Simulation summary

1. Hf3NbO8 (Pm-3m): r²SCAN+rVV10 formation energy -3.59 eV/atom
2. Bi₂MnNi (#164): r2SCAN meta-GGA magnetic moment 1.11 μB/atom
3. ordered AlAs₀.₅P₀.₅ (#156), -1.5% (101̄0) biaxial strain: SevenNet-0 (machine-learned potential) (remark: without LO-TO splitting) highest zone-center phonon 395 cm-1
4. B₂C₂GaMg (#25): PET-OMat-S (machine-learned potential) shear modulus (Hill average) 57.15 GPa, Young's modulus (Hill average) 146.0 GPa, Poisson's ratio (Hill average) 0.277, longitudinal speed of sound in a polycrystal 7.221 km/s, transverse speed of sound in a polycrystal 4.008 km/s, elastic Debye temperature 600.1 K
5. rock-salt YSb (Fm-3m): PET-OMat-S (machine-learned potential) volume 29.9 Å³/atom [measured: volume 29.28 Å³/atom (diffraction)]
6. C₂HfSi (#8): TPSS (remark: doubtful) electron effective mass 0.74 m_e
7. NaO₂Tm (#141), -3% (001) biaxial strain: MACE-MPA-0 (machine-learned potential) volume 13.1 Å³/atom
8. ordered Hf₀.₅Zr₀.₅C (#123): GGA-PBEsol density 9.777 g/cm³, mean distance to the nearest neighbour 2.319 Å, lattice constant a 3.280 Å, lattice constant c 4.637 Å, mean distance from the Zr site to its 6 nearest neighbours 2.319 Å
9. Fe₂KS₆ (#227), under 2 GPa pressure: GGA-PBE (remark: not the ground state) volume 19.8 Å³/atom
10. Ag₃Au₂Co₃Sn₄ (#10): r²SCAN+rVV10 calculated band gap 0.00 eV
11. L10 FeNi: PW91 density of states within about 0.2 eV of the Fermi level 0.625 states/eV per atom, mean Fermi velocity 4.586 10⁵ m/s, spin polarisation near the Fermi level -49.01 %, largest spin moment on one atom 2.667 μB [measured: FeNi (alloy, Fm-3m): ordered moment 2.6 μB (for Fe, neutron diffuse scattering)]
12. ordered Ga₁.₅Al₀.₅O₃ (#8), under 2 GPa pressure: GGA-PBE calculated band gap 2.58 eV [measured: Ga1.5Al0.5O3 (alloy, monoclinic beta, C2/m): band gap 5.15 eV (film, XPS energy loss onset)]
13. ordered Hf₀.₅Zr₀.₅N (#123), uniaxially strained by -2% along [100]: SevenNet-0 (machine-learned potential) (remark: without LO-TO splitting) highest zone-center phonon 387 cm-1
14. WZrSSe3 (P3m1): PBE+D3(BJ) (remark: doubtful) density of states within about 0.2 eV of the Fermi level 0.236 states/eV per atom
15. LuScTa2O8 (P2): r2SCAN meta-GGA (remark: doubtful: it includes the strain energy of another functional's geometry) formation energy -3.56 eV/atom
16. KCuNbN2 (P-4m2), +1.6% biaxial strain in the (100) plane: PET-MAD-S 1.6 (machine-learned potential) volume 17.4 Å³/atom
17. C₄Nb₂TaTi (#10), uniaxially strained by +3% along [100]: GGA-PBE density of states within about 0.2 eV of the Fermi level 0.355 states/eV per atom, energy relative to the unstrained cell 13.69 meV/atom, uniaxial stress, positive in tension 13.33 GPa
18. TlScF4 (P4/mmm), +1% uniaxial strain along [001]: GGA-PBEsol lattice constant a 3.990 Å, lattice constant c 6.701 Å, density 5.064 g/cm³, mean distance to the nearest neighbour 2.181 Å, shortest distance from Sc to its first shell of neighbours 1.988 Å, longest distance from Sc to its first shell of neighbours 1.995 Å
19. NaAsF6 (R-3): PET-MAD-S 1.6 (machine-learned potential) volume 12.1 Å³/atom
20. PTa (#187): AM05 density of states within about 0.2 eV of the Fermi level 0.144 states/eV per atom
21. AgLuS2 (R-3m): GGA-PBEsol volume 19.7 Å³/atom
22. CrS₄W (#187), keeping the WCrSe₄ lattice: rev-vdW-DF2 mean distance to the nearest neighbour 2.395 Å, mean distance from the S site to its 3 nearest neighbours 2.395 Å
23. TaSiC2 (P3m1), +1.5% biaxial strain in the (0001) plane: PET-OMAD-S (machine-learned potential) volume 12.4 Å³/atom
24. B4N3P (Imm2): DFT-LDA calculated smallest direct gap 1.290 eV
25. In2O (Pn-3m): AM05 density of states within about 0.2 eV of the Fermi level 0.546 states/eV per atom, elastic constant C11 69.09 GPa, elastic constant C12 45.40 GPa, elastic constant C44 -10.03 GPa
26. I₂Sr (#225), +1.5% (001) biaxial strain: PBE+D3(BJ) (remark: doubtful) electron effective mass 0.53 m_e
27. CuIn₂Sn (#12), under 2 GPa pressure: GGA-PBEsol longest distance from Cu to its first shell of neighbours 2.687 Å, change in volume -3.044 %
28. CeLaO₃ (#156), +0.8% (0001) biaxial strain: GGA-PBEsol magnetic moment 0.20 μB/atom
29. Co2Ge (Pnma), +2% biaxial strain in the (010) plane: SCAN magnetic moment 0.54 μB/atom
30. PbPtCo2O4 (P2/m): RPBE calculated band gap 0.00 eV
31. ordered Sn₀.₂Si₀.₈C (#160), uniaxially strained by -1.6% along [0001]: MACE-MPA-0 (machine-learned potential) energy relative to the unstrained cell 3.918 meV/atom, uniaxial stress, positive in tension -6.857 GPa
32. AlAs₂In₂Sb (#44), uniaxially strained by +2.4% along [001]: r²SCAN+rVV10 volume 28.6 Å³/atom